[SCAN] hexagonal MgGa3 in P6_3/mmc, no. 194, Pb incorporated on the Mg sublattice, 1 out of 6 (remark: doubtful: it includes the strain energy of another functional's geometry): substitution energy E_sub = 1.44 eV
[DFT (PBE)] (110)-oriented cubic Ti2MoAl surface in Fm-3m, no. 225, thickness t = 11.1 Å: density of states N(E) averaged over approximately E_F ± 0.2 eV = 0.969 states/eV per atom
[HSE06@PBE] MgCdTe2 in I-42d, (110) surface, 9.1 Å film: computed E_gap = 2.73 eV
[rev-vdW-DF2] trigonal TiMoS2Te2 in P3m1, no. 156, Bi incorporated on the Ti sublattice, 1 out of 4: a = 3.464 angstrom, c-axis length = 13.29 angstrom, average bond length at the dopant site (3 nearest neighbors) = 2.637 angstrom, ΔV/V (per-atom volumes) = 3.902 %
[DFT (PBEsol)] ZrSi2 in Cmcm, (001) surface, 7.3 Å film: average nearest-neighbor distance ⟨d_NN⟩ = 2.512 angstrom, extent of the slab's atomic coordinates along the surface normal = 5.698 angstrom, minimum distance between any two atoms = 2.384 angstrom
[PBE+D3(BJ)] (110)-oriented cubic BaMg2Tl surface in Fm-3m, no. 225, thickness t = 10.8 Å (remark: doubtful): density of states N(E) averaged over approximately E_F ± 0.2 eV = 0.627 states/eV per atom
[DFT (PBEsol)] NbWS4 in Pm, sheet, 2 layers: density of states N(E) averaged over approximately E_F ± 0.2 eV = 0.475 states/eV per atom
[B3LYP] VOCl in Pmmn, under +1.5% of biaxial strain in the (001) plane: computed widest DOS gap near the Fermi level E_F = 2.584 eV, computed electronic gap between occupied and empty levels = 2.584 eV, maximum local spin moment = 1.859 μ_B [experiment: VOCl (Pmmn): optical gap = 2.1 eV (roughly, at an unstated temperature, by optical absorption, on thin flakes); unstrained VOCl (orthorhombic, Pmmn): ordered moment = 1.48 μB (for V, 4 K)]
[rev-vdW-DF2] Sn2Pt2Se7S, 2D sheet: ΔH_f = -0.28 eV atom⁻¹
[DFT (PBEsol)] trigonal Co4Cu3 in P3m1, no. 156, Ni incorporated on the Cu sublattice (site 5 of 6), 5.56% Ni doping: a = 2.469 angstrom, c-axis length = 28.54 angstrom, average bond length at the dopant site (12 nearest neighbors) = 2.489 angstrom, ΔV/V (per-atom volumes) = -0.179 %
[DFT (PBEsol)] LuLa, (11-20) film, about 11 Å thick, with Ca for the outermost La: average nearest-neighbor distance ⟨d_NN⟩ = 3.345 angstrom, thickness between the outermost atoms = 9.585 angstrom, minimum distance d_min from a substitution site to any atom in the rest of the slab = 3.616 angstrom
[rev-vdW-DF2] Ge4SSeTe2 in Pm: a = 4.467 angstrom, unit-cell parameter b = 4.010 angstrom, c-axis length = 11.37 angstrom, D_calc = 5.355 g/cm3, average nearest-neighbor distance ⟨d_NN⟩ = 2.581 angstrom, cell angle beta (conventional cell) = 90.58 °
[r2SCAN meta-GGA] tetragonal InGaAl2N4 in I-4, no. 82: a = 4.567 angstrom, c-axis length = 9.040 angstrom, D_calc = 5.189 g/cm3, average nearest-neighbor distance ⟨d_NN⟩ = 1.933 angstrom, minimum distance between any two atoms = 1.889 angstrom
[HSE03] orthorhombic magnesium silicon nitride: computed widest DOS gap near the Fermi level E_F = 5.271 eV, computed electronic gap between occupied and empty levels = 5.271 eV [experiment: band gap = 5.6 eV (X-ray emission and absorption)]
[PET-OMat-S+D3(BJ) (machine-learned potential)] hexagonal WMoSe4 in P-6m2, no. 187, Re incorporated on the Mo sublattice, 1 out of 4: substitution energy E_sub = 1.28 eV
[DFT (PBEsol)] rhombohedral Nb2CN in R-3m, no. 166, neutral N vacancy, 28-atom host supercell: density of states N(E) averaged over approximately E_F ± 0.4 eV = 0.334 states/eV per atom